Calculated properties

compound & space group & functional & result & expt. \\
\hline
RbScS2 & R-3m & PET-OMAD-S (machine-learned potential) & single-crystal elastic constant C44 32.77 GPa; Hill-averaged Poisson ratio 0.242; polycrystalline longitudinal elastic wave velocity v$_{l}$ 5.223 km/s; transverse elastic wave velocity in the polycrystal 3.046 km/s; Θ$_{D}$ (elastic) 351.2 K & - \\
Pt & - & PBEsol & single-crystal elastic constant C44 80.26 GPa; Hill-averaged Poisson ratio 0.392; polycrystalline longitudinal elastic wave velocity v$_{l}$ 4.201 km/s; transverse elastic wave velocity in the polycrystal 1.771 km/s; Θ$_{D}$ (elastic) 241.7 K & C44 76.5 GPa (single crystal, 300 K), Poisson's ratio 0.39, longitudinal speed of sound 4.131 km/s (298 K, quasi-isotropic), transverse speed of sound 1730 m/s, or 1.73 km/s (293 K), Debye temperature 240 K (calorimetric, low-temperature limit) \\
CaCu5-type YCu5 & P6/mmm & PET-OMAD-S (machine-learned potential) & single-crystal elastic constant C44 44.76 GPa; Hill-averaged Poisson ratio 0.321; polycrystalline longitudinal elastic wave velocity v$_{l}$ 4.703 km/s; transverse elastic wave velocity in the polycrystal 2.415 km/s; Θ$_{D}$ (elastic) 331.9 K & - \\
Au & Fm-3m & r2SCAN & single-crystal elastic constant C44 26.10 GPa; isotropically averaged Drude plasma energy 9.128 eV; ρ × λ (directional average) 8.539 10⁻¹⁶ Ω m²; Hill-averaged Poisson ratio 0.443; polycrystalline longitudinal elastic wave velocity v$_{l}$ 3.095 km/s; transverse elastic wave velocity in the polycrystal 0.991 km/s & C44 42 GPa (cubic, single crystal, 296.5 K), plasma energy 9.1 eV (Drude plasma energy), Poisson's ratio 0.44 (polycrystal, 295 K), longitudinal speed of sound 3280 m/s (fcc, 293 K), transverse speed of sound 1200 m/s (293 K, hard drawn) \\
Ti2Fe & I4/mcm & PET-OMAD-S (machine-learned potential) & single-crystal elastic constant C44 19.02 GPa; Hill-averaged Poisson ratio 0.414 & - \\
V3MoAl2N2 & P3m1 & MACE-MPA-0 (machine-learned potential) & single-crystal elastic constant C44 107.4 GPa; Hill-averaged Poisson ratio 0.306; polycrystalline longitudinal elastic wave velocity v$_{l}$ 7.625 km/s; transverse elastic wave velocity in the polycrystal 4.030 km/s; Θ$_{D}$ (elastic) 588.2 K & - \\
Al1 Nb1 Ru2 & P4/mmm & PET-OMAD-S (machine-learned potential) & single-crystal elastic constant C44 105.0 GPa; Hill-averaged Poisson ratio 0.279; polycrystalline longitudinal elastic wave velocity v$_{l}$ 6.355 km/s; transverse elastic wave velocity in the polycrystal 3.521 km/s; Θ$_{D}$ (elastic) 480.5 K & - \\
Al2 N1 P1 & P3m1 & PBE & single-crystal elastic constant C44 52.06 GPa; Hill-averaged Poisson ratio 0.278; calculated Vickers hardness (empirical relation) 8.759 GPa; polycrystalline longitudinal elastic wave velocity v$_{l}$ 8.367 km/s; transverse elastic wave velocity in the polycrystal 4.642 km/s; Θ$_{D}$ (elastic) 620.6 K & - \\